Al2Bi2Cu2S3Cl8 (P63/m), Pb-on-Bi substitution (Pb_{Bi}), substituted fraction x = 1/4 | DFT-LDA (remark: doubtful: it includes the strain energy of another functional's geometry) | substitutional energy: -0.20 eV
ZrHfSiGeO8 (I-4) | r²SCAN | hole eff. mass (directional harmonic avg.): 1.522 m_e | formation energy referenced to the I-4 phases of HfZrGe2O8 and HfZrSi2O8: 4.806 meV atom⁻¹
Ir (iridium) (Cmcm) | GGA-PBE | electronic density of states near the Fermi level (within about 0.4 eV): 1.249 states/eV per atom | Drude ħω_p (rms average over x, y and z): 9.143 eV | ρ_0λ averaged over transport directions: 3.872 10⁻¹⁶ Ω m²; vs experiment: Ir (Fm-3m): product of resistivity and mean free path = 3.8 10⁻¹⁶ Ω m² (film, 295 K, by Fuchs' model, Fuchs-Sondheimer fit of resistivity against thickness)
Nb4BCP2 (P-3m1), neutral C-on-P antisite (C_{P}), 32 atoms/cell | GGA-PBEsol | electronic density of states near the Fermi level (within about 0.4 eV): 0.261 states/eV per atom
AlIn2Sb3 (11-20) (P3m1), slab thickness = 9.1 Å | SCAN | VBM depth below vacuum: 4.81 eV
Ga3NAs2 (Imm2), (100) surface, 7.5 Å film | PW91 | computed minimum vertical band gap: 1.351 eV
Ni2Zn2SbAs (P4mm) | GGA-PBEsol | electronic density of states near the Fermi level (within about 0.4 eV): 0.397 states/eV per atom
Sn2S3Se (Ima2), Al-on-Sn substitution (Al_{Sn}) (next to 5 S and 1 Se), substituted fraction x = 1/8 | SevenNet-l3i5 (machine-learned potential) | substitutional energy: -1.03 eV
Sn3Se4S2, two-dimensional crystal | r2SCAN+D3(BJ) | VBM depth below vacuum: 6.54 eV
Bi2Sb2S3Te3 (010) (Cm), slab thickness = 4.1 Å | HSE06@PBE | computed band gap E_g: 2.08 eV
Zn3Hg2S2Se3 (Cm), neutral vacant Hg site (Va_{Hg}) (next to 1 S and 3 Se), 30 atoms/cell | r²SCAN (remark: doubtful) | net spin magnetization integrated over the cell: 0.222 μ_B | largest single-site spin moment (m_max): 0.039 μ_B
matlockite-type BaFCl, neutral vacant Ba site (Va_{Ba}), 24 atoms/cell | PBE+D3(BJ) | net spin magnetization integrated over the cell: 2 μ_B | largest single-site spin moment (m_max): 0.319 μ_B
Al4SbPAs2 (Pm), neutral native As interstitial (As_{i}), 32 atoms/cell | DFT-LDA (remark: doubtful) | net spin magnetization integrated over the cell: 0.078 μ_B | largest single-site spin moment (m_max): 0.007 μ_B
IrYC2 (110) (Amm2), slab thickness = 8.5 Å | GGA-PBE | electron affinity χ: 3.38 eV
kyanite (Al2SiO5), neutral Al-on-Si antisite (Al_{Si}) (site 1 of 2), 32 atoms/cell | vdW-DF-cx | net spin magnetization integrated over the cell: 0.998 μ_B | largest single-site spin moment (m_max): 0.255 μ_B
AlGa2P3 (C222), Si-on-Ga substitution (Si_{Ga}) (site 1 of 3), substituted fraction x = 1/8 | GGA-PBE | cell parameter a: 5.538 Å | b-axis length: 16.17 Å | c: 5.538 Å | average distance from the impurity site to the 4 nearest atoms: 2.298 Å | volume change per atom: -0.883 %